[PBEsol] Br3Li6N [P-3m1] (remark: without LO-TO splitting): highest zone-center phonon frequency = 677 cm-1
[PET-MAD-S 1.6 (machine-learned potential)] Cl6In2PbSr [R3] (remark: without LO-TO splitting): highest zone-center phonon frequency = 241 cm-1
[PBEsol] N4Ru2TaZr [P2/m] (remark: without LO-TO splitting): highest zone-center phonon frequency = 616 cm-1
[r²SCAN] Ni4SnSiO8 [F-43m], at 8 GPa (remark: without LO-TO splitting): highest zone-center phonon frequency = 805 cm-1
[r²SCAN] Pb2MgSnS4 [P2/m], on the lattice of Pb2MgSnSe4 (remark: without LO-TO splitting): highest zone-center phonon frequency = 222 cm-1
[HSE06] CaGe2YZn2 [P-3m1] (remark: without LO-TO splitting): highest zone-center phonon frequency = 250 cm-1
[PBEsol] Cs3RbAs4H4 [P1] (remark: without LO-TO splitting): highest zone-center phonon frequency = 1943 cm-1
[rVV10] 1T-niobium ditelluride, ε_[1-100] = -0.5%, uniaxial (remark: without LO-TO splitting): highest zone-center phonon frequency = 245 cm-1; vs observed: unstrained NbTe2 (monoclinic distorted 1T, C2/m): highest zone-centre phonon = 254.1 cm⁻¹ (Raman spectroscopy)
[rVV10] HfTe2 (hafnium ditelluride) [P63mc], (0001) biaxial strain, ε∥ = +2%, ε⊥ = 0 (remark: without LO-TO splitting): highest zone-center phonon frequency = 168 cm-1
[r2SCAN+D3(BJ)] Hf2S2Se4Sn [P3m1], +1.5% equibiaxial strain in (0001) (remark: without LO-TO splitting): highest zone-center phonon frequency = 321 cm-1
[rVV10] Br2Se2Ti [C2/m], at the lattice parameters of ZrSe2Br2 (remark: without LO-TO splitting): highest zone-center phonon frequency = 309 cm-1
[PBEsol] CsNa3Rb2Sb2 [R-3m] (remark: without LO-TO splitting): highest zone-center phonon frequency = 249 cm-1
[PBEsol] WPtAg [P4/nmm], +1.2% biaxial strain in the (001) plane (remark: without LO-TO splitting): highest zone-center phonon frequency = 217 cm-1
[HSE06] MgNi2Zr [Fm-3m], [001], [110] shear strain component = +1.5% (remark: without LO-TO splitting): highest zone-center phonon frequency = 300 cm-1
[MEAM (force field)] L12 PdCu3 [Pm-3m], at 4.5 GPa (remark: without LO-TO splitting): highest zone-center phonon frequency = 227 cm-1
[HISS] tetragonal yttrium dicarbide, +2% equibiaxial strain in (001) (remark: without LO-TO splitting): highest zone-center phonon frequency = 1783 cm-1
[MACE-MPA-0 (machine-learned potential)] AuBaGa2In [Imm2] (remark: without LO-TO splitting): highest zone-center phonon frequency = 150 cm-1
[r²SCAN] AsBaNi [P-6m2] (remark: without LO-TO splitting): highest zone-center phonon frequency = 222 cm-1
[PET-OMat-S+D3(BJ) (machine-learned potential)] In2Al3N5 [I-4m2] (remark: without LO-TO splitting): highest zone-center phonon frequency = 744 cm-1
[PBEsol] As2Na2Th [P-3m1], -1.2% equibiaxial strain in (11-20) (remark: without LO-TO splitting): highest zone-center phonon frequency = 202 cm-1
[HSE06] Al2Au2S3Se [Cm] (remark: without LO-TO splitting): highest zone-center phonon frequency = 427 cm-1
[r²SCAN] CsLi2O4V [I-42m] (remark: without LO-TO splitting): highest zone-center phonon frequency = 824 cm-1
[PET-OMAD-S (machine-learned potential)] Cd2SeTe2Zn [P3m1] (remark: without LO-TO splitting): highest zone-center phonon frequency = 184 cm-1
[PBEsol] HfPt6Ga [P4/mmm] (remark: without LO-TO splitting): highest zone-center phonon frequency = 184 cm-1
[PBEsol] HfSiTa [Ima2] (remark: without LO-TO splitting): highest zone-center phonon frequency = 396 cm-1
[PBEsol] CaFH3K2 [Immm], (001) biaxial strain, ε∥ = +1%, ε⊥ = 0 (remark: without LO-TO splitting): highest zone-center phonon frequency = 1226 cm-1
[PBEsol] HfIrNiPt [Pmmm] (remark: without LO-TO splitting): highest zone-center phonon frequency = 208 cm-1
[r²SCAN] Br3CaIn [Cmcm] (remark: without LO-TO splitting): highest zone-center phonon frequency = 209 cm-1
[PBEsol] BeZnSe2 [P-4m2] (remark: without LO-TO splitting): highest zone-center phonon frequency = 516 cm-1
[r²SCAN] TaVIr2O8 [Immm], -0.5% biaxial strain in the (001) plane (remark: without LO-TO splitting): highest zone-center phonon frequency = 839 cm-1
[r²SCAN] ScC3O6H3 [R3m], at the lattice parameters of YC3O6H3 (remark: without LO-TO splitting): highest zone-center phonon frequency = 3057 cm-1
[r²SCAN] AlIn5N6 [Cmmm] (remark: without LO-TO splitting): highest zone-center phonon frequency = 605 cm-1